1. monoclinic In3Ga3S2Se4 (Cm, monoclinic), uniaxial [100] strain of -2%: DFT (LDA) V/N 24.5 Å3/atom
2. monoclinic ScGaO3 (C2/m, monoclinic): DFT-PBE V/N 11.4 Å3/atom
3. monoclinic aluminum tantalate (C2/m, monoclinic), biaxial ε_∥ = +1.5%, (001) plane: DFT-PBE V/N 12.4 Å3/atom [measured: unstrained AlTaO4 (C2/m): volume = 11.73 Å³/atom (diffraction)]
4. cubic LuCu5, biaxial ε_∥ = +2%, (001) plane: DFT-PBEsol V/N 13.9 Å3/atom
5. trigonal PbSbAsO6 (P-31c, trigonal): MACE-MPA-0 (machine-learned potential) V/N 14.3 Å3/atom
6. orthorhombic CuBiF4 (Cmmm, orthorhombic): SevenNet-l3i5 (machine-learned potential) (remark: doubtful: it relaxed to a cell whose proportions differ from the given one's by over 8%) V/N 16.0 Å3/atom
7. In2PBi (R3m): LAK V/N 33.7 Å3/atom
8. trigonal GeSi5C6 (P3m1, trigonal), uniaxial [11-20] strain of +1.5%: CHGNet 0.3.0 (machine-learned potential) V/N 10.8 Å3/atom